According to HSE06 hybrid DFT, Al4InN5 in Cc, monoclinic has a lattice thermal conductivity in its best direction at 300 K by the Boltzmann equation in HSE06 of 73.95 W/(m K).

According to HSE06 hybrid DFT, W4SiO12 in C2/c, monoclinic (temperature: 300) (remark: without scattering by spins, k-mesh untested) has a lattice thermal conductivity in its best direction at 300 K by the Boltzmann equation in HSE06 of 2.51 W/(m K), a mean lattice thermal conductivity with one isotope of each element at 300 K by the Boltzmann equation in HSE06 of 2.38 W/(m K), a lattice thermal conductivity along a at 300 K by the Boltzmann equation in HSE06 of 2.44 W/(m K), a lattice thermal conductivity along b at 300 K by the Boltzmann equation in HSE06 of 2.42 W/(m K) and a lattice thermal conductivity along c at 300 K by the Boltzmann equation in HSE06 of 2.19 W/(m K).

At the HSE06 hybrid DFT level, VAlO4 in Cmm2, orthorhombic (temperature: 300) shows a lattice thermal conductivity in its best direction at 300 K by the Boltzmann equation in HSE06 of 19.13 W/(m K), a mean lattice thermal conductivity with one isotope of each element at 300 K by the Boltzmann equation in HSE06 of 15.11 W/(m K), a share of the heat-carrying phonons' scattering that is by four-phonon collisions at 300 K by the Boltzmann equation in HSE06 of 7.4 %, a free path beyond which half of the heat is carried at 300 K by the Boltzmann equation in HSE06 of 22.8 nm, a lattice thermal conductivity along a at 300 K by the Boltzmann equation in HSE06 of 10.85 W/(m K) and a lattice thermal conductivity along b at 300 K by the Boltzmann equation in HSE06 of 19.13 W/(m K).

At the HSE06 hybrid DFT level, ScIrB2O6 in R-3, rhombohedral (temperature: 300) shows a lattice thermal conductivity in its best direction at 300 K by the Boltzmann equation in HSE06 of 28.43 W/(m K), a mean lattice thermal conductivity with one isotope of each element at 300 K by the Boltzmann equation in HSE06 of 25.46 W/(m K), a share of the heat-carrying phonons' scattering that is by four-phonon collisions at 300 K by the Boltzmann equation in HSE06 of 2.5 %, a free path beyond which half of the heat is carried at 300 K by the Boltzmann equation in HSE06 of 79.5 nm, a lattice thermal conductivity along a at 300 K by the Boltzmann equation in HSE06 of 28.43 W/(m K) and a lattice thermal conductivity along b at 300 K by the Boltzmann equation in HSE06 of 28.43 W/(m K).

According to HSE06 hybrid DFT, Pt2GeP2S in Pca21, orthorhombic has a lattice thermal conductivity in its best direction at 300 K by the Boltzmann equation in HSE06 of 41.15 W/(m K).

At the HSE06 hybrid DFT level, Li6VSe4Br3 in R3 (temperature: 300) shows a lattice thermal conductivity in its best direction at 300 K by the Boltzmann equation in HSE06 of 2.21 W/(m K), a mean lattice thermal conductivity with one isotope of each element at 300 K by the Boltzmann equation in HSE06 of 2.21 W/(m K), a share of the heat-carrying phonons' scattering that is by four-phonon collisions in HSE06 at 300 K of 25 %, a free path beyond which half of the heat is carried at 300 K by the Boltzmann equation in HSE06 of 40.7 nm, a lattice thermal conductivity along a at 300 K by the Boltzmann equation in HSE06 of 2.17 W/(m K) and a lattice thermal conductivity along b at 300 K by the Boltzmann equation in HSE06 of 2.17 W/(m K).

At the HSE06 hybrid DFT level, NbSbO5 in C2, monoclinic (temperature: 300) shows a lattice thermal conductivity in its best direction at 300 K by the Boltzmann equation in HSE06 of 14.51 W/(m K), a mean lattice thermal conductivity with one isotope of each element at 300 K by the Boltzmann equation in HSE06 of 11.60 W/(m K), a share of the heat-carrying phonons' scattering that is by four-phonon collisions at 300 K by the Boltzmann equation in HSE06 of 3.0 %, a free path beyond which half of the heat is carried at 300 K by the Boltzmann equation in HSE06 of 69.1 nm, a lattice thermal conductivity along a at 300 K by the Boltzmann equation in HSE06 of 9.02 W/(m K) and a lattice thermal conductivity along b at 300 K by the Boltzmann equation in HSE06 of 11.68 W/(m K).

According to HSE06 hybrid DFT, Be10Mn4MgAs10 in C2/m, monoclinic (temperature: 300) (remark: without scattering by spins) has a lattice thermal conductivity in its best direction at 300 K by the Boltzmann equation in HSE06 of 3.68 W/(m K), a mean lattice thermal conductivity with one isotope of each element at 300 K by the Boltzmann equation in HSE06 of 3.35 W/(m K), a lattice thermal conductivity along a at 300 K by the Boltzmann equation in HSE06 of 3.68 W/(m K), a lattice thermal conductivity along b at 300 K by the Boltzmann equation in HSE06 of 3.50 W/(m K) and a lattice thermal conductivity along c at 300 K by the Boltzmann equation in HSE06 of 2.86 W/(m K).

According to HSE06 hybrid DFT, CuO in P3221, trigonal (temperature: 300) (remark: without scattering by spins) has a lattice thermal conductivity in its best direction at 300 K by the Boltzmann equation in HSE06 of 26.65 W/(m K), a mean lattice thermal conductivity with one isotope of each element at 300 K by the Boltzmann equation in HSE06 of 23.63 W/(m K), a lattice thermal conductivity along a at 300 K by the Boltzmann equation in HSE06 of 26.65 W/(m K), a lattice thermal conductivity along b at 300 K by the Boltzmann equation in HSE06 of 26.65 W/(m K) and a lattice thermal conductivity along c at 300 K by the Boltzmann equation in HSE06 of 15.84 W/(m K). In the lab, CuO (C2/c) shows a thermal conductivity of 17.7 W/(m K) (ceramic, 310.9 K) and a thermal conductivity of 13.5 W/(m K) (298 K).

According to HSE06 hybrid DFT, NiBaO3 in Pnma, orthorhombic (temperature: 300) has a lattice thermal conductivity in its best direction at 300 K by the Boltzmann equation in HSE06 of 38.37 W/(m K), a mean lattice thermal conductivity with one isotope of each element at 300 K by the Boltzmann equation in HSE06 of 16.31 W/(m K), a share of the heat-carrying phonons' scattering that is by four-phonon collisions at 300 K by the Boltzmann equation in HSE06 of 8.2 %, a free path beyond which half of the heat is carried at 300 K by the Boltzmann equation in HSE06 of 18.2 nm, a lattice thermal conductivity along a at 300 K by the Boltzmann equation in HSE06 of 38.37 W/(m K) and a lattice thermal conductivity along b at 300 K by the Boltzmann equation in HSE06 of 2.72 W/(m K).

According to HSE06 hybrid DFT, PtCuF6 in P-1, triclinic (temperature: 300) (remark: without scattering by spins) has a lattice thermal conductivity in its best direction at 300 K by the Boltzmann equation in HSE06 of 3.40 W/(m K), a mean lattice thermal conductivity with one isotope of each element at 300 K by the Boltzmann equation in HSE06 of 2.65 W/(m K), a lattice thermal conductivity along a at 300 K by the Boltzmann equation in HSE06 of 2.31 W/(m K), a lattice thermal conductivity along b at 300 K by the Boltzmann equation in HSE06 of 2.25 W/(m K) and a lattice thermal conductivity along c at 300 K by the Boltzmann equation in HSE06 of 2.45 W/(m K).

At the HSE06+D3 level, WSeS in P-6m2, hexagonal (temperature: 300) shows a lattice thermal conductivity in its best direction at 300 K by the Boltzmann equation in HSE06 of 115.44 W/(m K), a mean lattice thermal conductivity with one isotope of each element at 300 K by the Boltzmann equation in HSE06 of 94.50 W/(m K), a share of the heat-carrying phonons' scattering that is by four-phonon collisions at 300 K by the Boltzmann equation in HSE06 of 3.0 %, a free path beyond which half of the heat is carried at 300 K by the Boltzmann equation in HSE06 of 273.4 nm, a lattice thermal conductivity along a at 300 K by the Boltzmann equation in HSE06 of 115.44 W/(m K) and a lattice thermal conductivity along b at 300 K by the Boltzmann equation in HSE06 of 115.44 W/(m K).

At the HSE06 hybrid DFT level, Cs2Te3 in Cmc21, orthorhombic (temperature: 300) shows a lattice thermal conductivity in its best direction at 300 K by the Boltzmann equation in HSE06 of 0.30 W/(m K), a mean lattice thermal conductivity with one isotope of each element at 300 K by the Boltzmann equation in HSE06 of 0.26 W/(m K), a share of the heat-carrying phonons' scattering that is by four-phonon collisions at 300 K by the Boltzmann equation in HSE06 of 15.8 %, a free path beyond which half of the heat is carried at 300 K by the Boltzmann equation in HSE06 of 7.2 nm, a lattice thermal conductivity along a at 300 K by the Boltzmann equation in HSE06 of 0.30 W/(m K) and a lattice thermal conductivity along b at 300 K by the Boltzmann equation in HSE06 of 0.24 W/(m K).

At the HSE06 hybrid DFT level, α-Si3N4 (temperature: 300) shows a lattice thermal conductivity in its best direction at 300 K by the Boltzmann equation in HSE06 of 176.27 W/(m K), a mean lattice thermal conductivity with one isotope of each element at 300 K by the Boltzmann equation in HSE06 of 148.95 W/(m K), a share of the heat-carrying phonons' scattering that is by four-phonon collisions at 300 K by the Boltzmann equation in HSE06 of 1.4 %, a free path beyond which half of the heat is carried at 300 K by the Boltzmann equation in HSE06 of 614.7 nm, a lattice thermal conductivity along a at 300 K by the Boltzmann equation in HSE06 of 129.93 W/(m K) and a lattice thermal conductivity along b at 300 K by the Boltzmann equation in HSE06 of 129.93 W/(m K). When it is measured, the thermal conductivity is 59 W/(m K) (300 K).

At the HSE06 hybrid DFT level, MnSiN2 in I-42d, tetragonal (temperature: 300) (remark: without scattering by spins) shows a lattice thermal conductivity in its best direction at 300 K by the Boltzmann equation in HSE06 of 59.23 W/(m K), a mean lattice thermal conductivity with one isotope of each element at 300 K by the Boltzmann equation in HSE06 of 59.13 W/(m K), a lattice thermal conductivity along a at 300 K by the Boltzmann equation in HSE06 of 59.23 W/(m K), a lattice thermal conductivity along b at 300 K by the Boltzmann equation in HSE06 of 59.23 W/(m K) and a lattice thermal conductivity along c at 300 K by the Boltzmann equation in HSE06 of 58.54 W/(m K).

According to HSE06 hybrid DFT, stishovite (SiO2) (temperature: 300) has a lattice thermal conductivity in its best direction at 300 K by the Boltzmann equation in HSE06 of 125.75 W/(m K), a mean lattice thermal conductivity with one isotope of each element at 300 K by the Boltzmann equation in HSE06 of 89.02 W/(m K), a share of the heat-carrying phonons' scattering that is by four-phonon collisions at 300 K by the Boltzmann equation in HSE06 of 2.1 %, a free path beyond which half of the heat is carried at 300 K by the Boltzmann equation in HSE06 of 50.7 nm, a lattice thermal conductivity along a at 300 K by the Boltzmann equation in HSE06 of 67.78 W/(m K) and a lattice thermal conductivity along b at 300 K by the Boltzmann equation in HSE06 of 67.78 W/(m K). In experiments on it, the thermal conductivity is 80 W/(m K) (single crystal, 295 K, time-domain thermoreflectance).

According to HSE06 hybrid DFT, ZnGeAs2 in P-4m2, tetragonal (temperature: 300) has a lattice thermal conductivity in its best direction at 300 K by the Boltzmann equation in HSE06 of 27.61 W/(m K), a mean lattice thermal conductivity with one isotope of each element at 300 K by the Boltzmann equation in HSE06 of 26.35 W/(m K), a share of the heat-carrying phonons' scattering that is by four-phonon collisions at 300 K by the Boltzmann equation in HSE06 of 9.8 %, a free path beyond which half of the heat is carried at 300 K by the Boltzmann equation in HSE06 of 192.0 nm, a lattice thermal conductivity along a at 300 K by the Boltzmann equation in HSE06 of 27.61 W/(m K) and a lattice thermal conductivity along b at 300 K by the Boltzmann equation in HSE06 of 27.61 W/(m K). As measured, ZnGeAs2 (chalcopyrite, I-42d) has a thermal conductivity of 0.114 W/(cm K), or 11.4 W/(m K).

According to HSE06+D3, HfCl2 in P63/mmc, hexagonal (temperature: 300) has a lattice thermal conductivity in its best direction at 300 K by the Boltzmann equation in HSE06 of 74.80 W/(m K), a mean lattice thermal conductivity with one isotope of each element at 300 K by the Boltzmann equation in HSE06 of 55.89 W/(m K), a share of the heat-carrying phonons' scattering that is by four-phonon collisions at 300 K by the Boltzmann equation in HSE06 of 6.4 %, a free path beyond which half of the heat is carried at 300 K by the Boltzmann equation in HSE06 of 164.7 nm, a lattice thermal conductivity along a at 300 K by the Boltzmann equation in HSE06 of 74.80 W/(m K) and a lattice thermal conductivity along b at 300 K by the Boltzmann equation in HSE06 of 74.80 W/(m K).

According to HSE06 hybrid DFT, Mg2SeS in I-42d, tetragonal (temperature: 300) has a lattice thermal conductivity in its best direction at 300 K by the Boltzmann equation in HSE06 of 13.90 W/(m K), a mean lattice thermal conductivity with one isotope of each element at 300 K by the Boltzmann equation in HSE06 of 14.51 W/(m K), a share of the heat-carrying phonons' scattering that is by four-phonon collisions at 300 K by the Boltzmann equation in HSE06 of 8.6 %, a free path beyond which half of the heat is carried at 300 K by the Boltzmann equation in HSE06 of 101.3 nm, a lattice thermal conductivity along a at 300 K by the Boltzmann equation in HSE06 of 13.90 W/(m K) and a lattice thermal conductivity along b at 300 K by the Boltzmann equation in HSE06 of 13.90 W/(m K).

At the HSE06 hybrid DFT level, MnCuF6 in P-1, triclinic (temperature: 300) (remark: without scattering by spins) shows a lattice thermal conductivity in its best direction at 300 K by the Boltzmann equation in HSE06 of 4.54 W/(m K), a mean lattice thermal conductivity with one isotope of each element at 300 K by the Boltzmann equation in HSE06 of 3.46 W/(m K), a lattice thermal conductivity along a at 300 K by the Boltzmann equation in HSE06 of 3.35 W/(m K), a lattice thermal conductivity along b at 300 K by the Boltzmann equation in HSE06 of 3.42 W/(m K) and a lattice thermal conductivity along c at 300 K by the Boltzmann equation in HSE06 of 4.51 W/(m K).

According to HSE06 hybrid DFT, PtGeS in Pca21 (temperature: 300) has a lattice thermal conductivity in its best direction at 300 K by the Boltzmann equation in HSE06 of 31.31 W/(m K), a mean lattice thermal conductivity with one isotope of each element at 300 K by the Boltzmann equation in HSE06 of 28.65 W/(m K), a share of the heat-carrying phonons' scattering that is by four-phonon collisions at 300 K by the Boltzmann equation in HSE06 of 3.0 %, a free path beyond which half of the heat is carried at 300 K by the Boltzmann equation in HSE06 of 165.1 nm, a lattice thermal conductivity along a at 300 K by the Boltzmann equation in HSE06 of 27.78 W/(m K) and a lattice thermal conductivity along b at 300 K by the Boltzmann equation in HSE06 of 23.35 W/(m K).

At the HSE06 hybrid DFT level, spinel In5CuS8 (temperature: 300) shows a lattice thermal conductivity in its best direction at 300 K by the Boltzmann equation in HSE06 of 2.81 W/(m K), a mean lattice thermal conductivity with one isotope of each element at 300 K by the Boltzmann equation in HSE06 of 2.81 W/(m K), a share of the heat-carrying phonons' scattering that is by four-phonon collisions in HSE06 at 300 K of 11 %, a free path beyond which half of the heat is carried at 300 K by the Boltzmann equation in HSE06 of 57.6 nm, a lattice thermal conductivity along a at 300 K by the Boltzmann equation in HSE06 of 2.81 W/(m K) and a lattice thermal conductivity along b at 300 K by the Boltzmann equation in HSE06 of 2.81 W/(m K).

At the HSE06 hybrid DFT level, Ga2Pd2O7 in C2/m, monoclinic (temperature: 300) shows a lattice thermal conductivity in its best direction at 300 K by the Boltzmann equation in HSE06 of 43.16 W/(m K), a mean lattice thermal conductivity with one isotope of each element at 300 K by the Boltzmann equation in HSE06 of 21.77 W/(m K), a share of the heat-carrying phonons' scattering that is by four-phonon collisions at 300 K by the Boltzmann equation in HSE06 of 5.3 %, a free path beyond which half of the heat is carried at 300 K by the Boltzmann equation in HSE06 of 73.5 nm, a lattice thermal conductivity along a at 300 K by the Boltzmann equation in HSE06 of 4.55 W/(m K) and a lattice thermal conductivity along b at 300 K by the Boltzmann equation in HSE06 of 43.16 W/(m K).

According to HSE06 hybrid DFT, WRh2O6 in P-31m, trigonal (temperature: 300) has a lattice thermal conductivity in its best direction at 300 K by the Boltzmann equation in HSE06 of 34.85 W/(m K), a mean lattice thermal conductivity with one isotope of each element at 300 K by the Boltzmann equation in HSE06 of 33.16 W/(m K), a share of the heat-carrying phonons' scattering that is by four-phonon collisions at 300 K by the Boltzmann equation in HSE06 of 2.0 %, a free path beyond which half of the heat is carried at 300 K by the Boltzmann equation in HSE06 of 88.7 nm, a lattice thermal conductivity along a at 300 K by the Boltzmann equation in HSE06 of 34.85 W/(m K) and a lattice thermal conductivity along b at 300 K by the Boltzmann equation in HSE06 of 34.85 W/(m K).